{"formula": "SiH", "sg": "P-3m1", "case": "-1% biaxial strain in the (0001) plane", "xc": "DFT-LDA", "remark": "without LO-TO splitting", "highest phonon wavenumber at q = 0 (without LO–TO splitting) [1/cm]": 2118}
{"formula": "Ti2CdPb", "sg": "Pmmm", "case": "-1.5% biaxial strain in the (001) plane", "xc": "WC", "remark": "without LO-TO splitting", "highest phonon wavenumber at q = 0 (without LO–TO splitting) [1/cm]": 240}
{"formula": "Ga₂AlP₃", "sg": "P3m1, No. 156", "xc": "DFT (PBEsol)", "remark": "without LO-TO splitting", "highest phonon wavenumber at q = 0 (without LO–TO splitting) [1/cm]": 440}
{"formula": "RhPtAl2", "sg": "P4/mmm", "xc": "DFT (PBEsol)", "remark": "without LO-TO splitting", "highest phonon wavenumber at q = 0 (without LO–TO splitting) [1/cm]": 390}
{"formula": "Hg₄S₂SeTe", "sg": "P3m1, No. 156", "case": "on the lattice of Cd4S2SeTe", "xc": "PET-OMat-S (machine-learned potential)", "remark": "without LO-TO splitting", "highest phonon wavenumber at q = 0 (without LO–TO splitting) [1/cm]": 255}
{"formula": "Pb2HgS3", "sg": "P-3m1", "xc": "PET-MAD-S 1.6 (machine-learned potential)", "remark": "without LO-TO splitting", "highest phonon wavenumber at q = 0 (without LO–TO splitting) [1/cm]": 236}
{"formula": "Cu2O", "sg": "Pn-3m", "case": "+2.25% shear strain between [001] and [110]", "lab value": "unstrained Cu2O (Pn-3m): highest zone-centre phonon = 79 meV, or 637 cm⁻¹ (Γ4- (Γ15-) mode)", "xc": "DFT (PBE)", "remark": "without LO-TO splitting", "highest phonon wavenumber at q = 0 (without LO–TO splitting) [1/cm]": 612}
{"formula": "Al2SeS", "sg": "P-6m2", "xc": "r2SCAN+rVV10", "remark": "without LO-TO splitting", "highest phonon wavenumber at q = 0 (without LO–TO splitting) [1/cm]": 485}
{"formula": "YLu₃Ni₄Sb₄", "sg": "P4̄3m, No. 215", "case": "at 9 GPa", "xc": "MACE-MPA-0 (machine-learned potential)", "remark": "without LO-TO splitting", "highest phonon wavenumber at q = 0 (without LO–TO splitting) [1/cm]": 240}
{"formula": "ordered Ta₀.₅Nb₀.₅P", "sg": "Imm2, No. 44", "case": "-1% biaxial strain in the (010) plane", "xc": "DFT-LDA", "remark": "without LO-TO splitting", "highest phonon wavenumber at q = 0 (without LO–TO splitting) [1/cm]": 411}
{"formula": "BaCa₂Sn₃O₉", "sg": "P4/mmm, No. 123", "xc": "MACE-MPA-0 (machine-learned potential)", "remark": "without LO-TO splitting", "highest phonon wavenumber at q = 0 (without LO–TO splitting) [1/cm]": 767}
{"formula": "LiInO₂", "sg": "R3̄m, No. 166", "case": "+1.5% uniaxial strain along [0001]", "xc": "PET-OMAD-S (machine-learned potential)", "remark": "without LO-TO splitting", "highest phonon wavenumber at q = 0 (without LO–TO splitting) [1/cm]": 470}
{"formula": "MgSnN₂", "sg": "R3m, No. 160", "case": "at 2.5 GPa", "xc": "PET-OMAD-S (machine-learned potential)", "remark": "without LO-TO splitting", "highest phonon wavenumber at q = 0 (without LO–TO splitting) [1/cm]": 673}
{"formula": "ordered AlP₀.₅Sb₀.₅", "sg": "P4̄m2, No. 115", "xc": "DFT (PBE)", "remark": "without LO-TO splitting", "highest phonon wavenumber at q = 0 (without LO–TO splitting) [1/cm]": 373}
{"formula": "cubic BaF₂", "sg": "Fm3̄m, No. 225", "case": "-3% biaxial strain in the (110) plane, other dimensions held", "lab value": "unstrained BaF2 (fluorite, Fm-3m): highest zone-centre phonon = 240.9 cm⁻¹ (single crystal, 300 K, Raman spectroscopy)", "xc": "PW91", "remark": "without LO-TO splitting", "highest phonon wavenumber at q = 0 (without LO–TO splitting) [1/cm]": 267}
{"formula": "stannite-type Cu₂ZnSnSe₄", "case": "at 8 GPa", "lab value": "Cu2ZnSnSe4 (I-4) at ambient pressure: highest zone-centre phonon = 236 cm⁻¹ (powder, Raman)", "xc": "DFT (PBEsol)", "remark": "without LO-TO splitting", "highest phonon wavenumber at q = 0 (without LO–TO splitting) [1/cm]": 266}
{"formula": "hexagonal ZnTe", "sg": "P6₃mc, No. 186", "case": "+1.6% biaxial strain in the (0001) plane", "lab value": "unstrained ZnTe (F-43m): highest zone-centre phonon = 176.8 cm⁻¹ (inelastic neutron scattering at room temperature)", "xc": "DFT (PBE)", "remark": "without LO-TO splitting", "highest phonon wavenumber at q = 0 (without LO–TO splitting) [1/cm]": 166}
{"formula": "ordered Si₀.₅Ge₀.₅", "sg": "R3m, No. 160", "case": "+0.8% biaxial strain in the (0001) plane", "lab value": "Si0.5Ge0.5 (diamond-type random alloy, Fd-3m): highest zone-centre phonon = 490 cm⁻¹ (film, 300 K, Raman scattering)", "xc": "DFT (PBE)", "remark": "without LO-TO splitting", "highest phonon wavenumber at q = 0 (without LO–TO splitting) [1/cm]": 443}
{"formula": "Li₂RhGa", "sg": "F4̄3m, No. 216", "xc": "MACE-MPA-0 (machine-learned potential)", "remark": "without LO-TO splitting", "highest phonon wavenumber at q = 0 (without LO–TO splitting) [1/cm]": 416}
{"formula": "Co₇Ni", "sg": "Pmm2, No. 25", "xc": "PET-OMat-S (machine-learned potential)", "remark": "without LO-TO splitting", "highest phonon wavenumber at q = 0 (without LO–TO splitting) [1/cm]": 273}
{"formula": "RuIrCuNi", "sg": "P4mm, No. 99", "xc": "DFT (PBEsol)", "remark": "without LO-TO splitting", "highest phonon wavenumber at q = 0 (without LO–TO splitting) [1/cm]": 265}
{"formula": "CsHgSe", "sg": "Cmcm, No. 63", "xc": "MACE-MPA-0 (machine-learned potential)", "remark": "doubtful: it relaxed to a cell whose proportions differ from the given one's by over 8%; without LO-TO splitting", "highest phonon wavenumber at q = 0 (without LO–TO splitting) [1/cm]": 136}
{"formula": "CsCl-type MgY", "xc": "AM05", "remark": "without LO-TO splitting", "highest phonon wavenumber at q = 0 (without LO–TO splitting) [1/cm]": 229}
{"formula": "beta-MoSi₂", "sg": "P6₂22, No. 180", "lab value": "MoSi2 (I4/mmm): highest zone-centre phonon = 440 cm⁻¹ (Raman scattering)", "xc": "r2SCAN meta-GGA", "remark": "without LO-TO splitting", "highest phonon wavenumber at q = 0 (without LO–TO splitting) [1/cm]": 418}
{"formula": "wurtzite AlP", "sg": "P6₃mc, No. 186", "case": "on the lattice of GaP", "xc": "DFT (PBEsol)", "remark": "without LO-TO splitting", "highest phonon wavenumber at q = 0 (without LO–TO splitting) [1/cm]": 443}
{"formula": "zincblende ZnS", "lab value": "highest zone-centre phonon = 276.9 cm⁻¹ (inelastic neutron scattering at room temperature)", "xc": "DFT (PBE)", "remark": "without LO-TO splitting", "highest phonon wavenumber at q = 0 (without LO–TO splitting) [1/cm]": 261}
{"formula": "TiN", "xc": "DFT (PBE)", "remark": "without LO-TO splitting", "highest phonon wavenumber at q = 0 (without LO–TO splitting) [1/cm]": 506}
{"formula": "In2Ga3B3N8", "sg": "Pm", "xc": "PET-OMAD-S (machine-learned potential)", "remark": "without LO-TO splitting", "highest phonon wavenumber at q = 0 (without LO–TO splitting) [1/cm]": 970}
{"formula": "Cu₂HOI", "sg": "Pnma, No. 62", "xc": "DFT (PBEsol)", "remark": "without LO-TO splitting", "highest phonon wavenumber at q = 0 (without LO–TO splitting) [1/cm]": 3484}
{"formula": "HfVO₄", "sg": "P4̄m2, No. 115", "xc": "SevenNet-l3i5 (machine-learned potential)", "remark": "without LO-TO splitting", "highest phonon wavenumber at q = 0 (without LO–TO splitting) [1/cm]": 644}
{"formula": "CsRbPb2I6", "sg": "P4/mmm", "xc": "MACE-MPA-0+D3(BJ) (machine-learned potential)", "remark": "without LO-TO splitting", "highest phonon wavenumber at q = 0 (without LO–TO splitting) [1/cm]": 130}
{"formula": "α-HgS", "case": "-2% biaxial strain in the (0001) plane", "lab value": "unstrained HgS (cinnabar, P3121): highest zone-centre phonon = 347.6 cm⁻¹ (powder, Raman spectroscopy)", "xc": "PET-OMat-S+D3(BJ) (machine-learned potential)", "remark": "without LO-TO splitting", "highest phonon wavenumber at q = 0 (without LO–TO splitting) [1/cm]": 317}